Simulation summary

Rb5Sn2I3 (C2)
functional: r2SCAN+rVV10
volume: 48.3 Å³ per atom

Cs2CoS2 (Ibam)
functional: r²SCAN
volume: 31.7 Å³ per atom

actinium(III) sulfide (P-3m1)
functional: r2SCAN+rVV10
volume: 29.1 Å³ per atom

KAs4O6F (C2/m)
functional: r2SCAN+rVV10
volume: 16.0 Å³ per atom

LiMn2Ge2 (I4/mmm)
functional: r²SCAN
volume: 17.6 Å³ per atom

Sn5Sb2Te6Se2 (P-3m1)
functional: r2SCAN+rVV10
volume: 30.7 Å³ per atom

KTaS3 (Pna21)
functional: r2SCAN+rVV10
volume: 24.8 Å³ per atom

BiAsP2Se6 (P1)
functional: vdW-DF-cx
volume: 24.7 Å³ per atom

tetragonal LaOCl (P4/nmm)
functional: GGA-PBE
volume: 19.9 Å³ per atom
observed: volume 19.46 Å³/atom (diffraction)

FeF2 (C2/m)
functional: r²SCAN
volume: 11.6 Å³ per atom
observed: FeF2 (P42/mnm): volume 12.17 Å³/atom (diffraction)

chromium antimony triselenide (Pnma)
functional: r2SCAN+rVV10
volume: 23.5 Å³ per atom

zinc dichloride (R-3m)
functional: r2SCAN+rVV10
volume: 20.9 Å³ per atom
observed: ZnCl2 (P21/c): volume 25.33 Å³/atom (diffraction)

manganic phosphate (C2/c)
functional: r2SCAN+U+rVV10
volume: 10.8 Å³ per atom

ScMnCoRu (F-43m)
functional: r²SCAN
volume: 14.5 Å³ per atom

CeV4B4 (Immm)
functional: r²SCAN
volume: 11.1 Å³ per atom

TKPP (P-31m)
functional: r²SCAN
volume: 15.6 Å³ per atom

LaAc2O4Br (P4/mmm)
functional: r2SCAN+rVV10
volume: 20.9 Å³ per atom

KSb (C2221)
functional: HSEsol
volume: 39.2 Å³ per atom
observed: KSb (P21/c): volume 37.39 Å³/atom (diffraction)

LiRhIn2 (Fm-3m)
functional: r²SCAN
volume: 16.9 Å³ per atom

germanium ditelluride (I-42d)
functional: HSEsol
volume: 33.5 Å³ per atom

rubidium tetrachloroferrate(III) (Amm2)
functional: r2SCAN+U+rVV10
volume: 28.3 Å³ per atom
observed: RbFeCl4 (Pnma): volume 31.08 Å³/atom (293 K, diffraction)

YZrO2N (C2/c)
functional: r²SCAN
volume: 13.9 Å³ per atom

Fe2AlO4 (Imma)
functional: r2SCAN+U
volume: 10.2 Å³ per atom

MoO(P2O7) (P1)
functional: r2SCANh
volume: 13.7 Å³ per atom

D019 ZrNi3
functional: r²SCAN
volume: 12.8 Å³ per atom
observed: volume 13.27 Å³/atom (diffraction)

Mn2Ni2Ga (I4/mmm)
functional: r2SCAN+rVV10
volume: 12.3 Å³ per atom

cesium fluoroborate (P63mc)
functional: HSE
volume: 20.2 Å³ per atom
observed: CsBF4 (Pnma): volume 18.12 Å³/atom (diffraction)

ThNbSe2Br6 (C2/m)
functional: r2SCAN+D4
volume: 29.4 Å³ per atom

K2TeSe3 (Cc)
functional: r2SCAN+rVV10
volume: 33.8 Å³ per atom

CsAg2AuTe2 (C2/m)
functional: r²SCAN
volume: 34.3 Å³ per atom

ThNi2B2C (I4/mmm)
functional: r²SCAN
volume: 11.4 Å³ per atom

CuTiF6 (P-1)
functional: r²SCAN
volume: 12.6 Å³ per atom